Simulation summary

Al3GaN4 (space group P-43m) was studied in r²SCAN, where its calculated band gap equals 4.04 eV. When Al0.75Ga0.25N (alloy, wurtzite, P63mc) is measured, the band gap is 5.25 eV (film, 300 K, deep-UV photoluminescence).

A (001) thin film of AuSr2C (around 10 angstroms thick, outermost gold swapped out for mercury) was studied in r2SCAN+D3(BJ), where its calculated band gap equals 0.00 eV.

lead metasilicate (space group Cm) was studied in PBE+D3 (remark: doubtful: the gap is so narrow that the bands may be crossed or inverted), where its calculated band gap equals 0.05 eV.

Within PBEsol, the (100) surface of HfGeO4 (space group Cmmm) (13.0 Å film) is found to have a calculated band gap of 1.12 eV.

A (001)-oriented surface of zabuyelite (lithium carbonate) (11.5 Å slab) was studied in PBEsol, where its calculated band gap equals 5.09 eV. In experiments on bulk Li2CO3 (C2/c), the optical gap is 7.5 eV (roughly, between 7.1 and 7.6 eV by the onset's assumed shape, at 295 K, by reflection electron energy loss spectroscopy).

A free-standing 2D crystal of HfSSe (space group P3m1) (1 layer thick) was studied in revPBE, where its calculated band gap equals 0.89 eV.

A free-standing 2D crystal of chromium(III) bromide (space group R-3) (1 layer thick) was studied in LDA (VWN), where its calculated band gap equals 1.35 eV. In experiments on bulk CrBr3 (R-3), the optical gap is 1.48 eV (1.6 K, photoluminescence).

Within PBE+D3(BJ), NbWSn2S8 (space group Cm) is found to have a calculated band gap of 0.00 eV.